CsCeIO6 in P312
functional: r2SCAN+rVV10
volume: 20.0 Å³/atom

Hg5CsCl11 in C2/m, #12
functional: hybrid DFT (HSE06)
calculated band gap: 3.93 eV

SbF4 in C2, #5
functional: hybrid DFT (HSE06)
calculated least direct gap: 5.03 eV

AlPtCa in Pnma, #62
functional: DFT (r2SCAN)
width of the hyperbolic range of photon energy: 0.00 eV
chroma C*: 4
lightness L*: 77
redness a*: 3
yellowness b*: 3
least plasma energy over polarisations: 3.01 eV

Sn2CuLi in P-3m1, #164
functional: DFT (r2SCAN)
volume: 21.2 Å³/atom

ordered Cd0.75Zn0.25GeO3 in I4_1/a, #88
functional: DFT (r2SCAN)
remark: or more
hole mass in the heaviest direction: 50 mₑ

LaCaSi2H2 in Amm2, #38
functional: DFT (r2SCAN)
resistivity at 300 K of a square wire 8 nm wide in r2SCAN: 34.5 μΩ cm

SnPbSeS in P4mm, #99
functional: HSE06 with spin-orbit coupling
narrowing of HSE06's band gap by spin-orbit coupling: 0.00 eV

spinel In2CdSe4
functional: r2SCAN+rVV10
formation energy: -0.71 eV/atom

MoLi2O4 in Pmn2_1, #31
functional: r2SCAN+rVV10
lowest optical vibration at Γ: 99 cm⁻¹
highest vibration at Γ, with the longitudinal shift: 949 cm⁻¹
mean frequency of the polar vibrations: 472 cm⁻¹

Tl3V5O14 in P31m
functional: DFT (r2SCAN)
density: 5.20 g/cm³
cohesive energy: 5.36 eV/atom

cubic Laves phase Rh2Y
functional: DFT (r2SCAN)
formation energy: -0.78 eV/atom
measured: formation enthalpy -196.2 kJ/mol (powder, direct synthesis calorimetry at 1473 K)

GaF3 in R-3c
functional: DFT (r2SCAN)
density: 4.56 g/cm³
energy above competing phases: -1028 meV/atom
cohesive energy: 4.27 eV/atom
measured: density 4.47 g/cm³ (rhombohedral), cohesive energy 4.35 eV per atom (heats of formation)

Be2BrF3 in C2, #5
functional: DFT (r2SCAN)
formation energy: -2.89 eV/atom

MoF3 in R-3c, #167
functional: r2SCAN+U
density: 4.47 g/cm³
energy above competing phases: -287 meV/atom
measured: density 4.64 g/cm³ (VF3 type, rhombohedral, powder, directly observed density, not X-ray)

La3Th in P4/mmm
functional: r2SCAN+rVV10
volume: 34.5 Å³/atom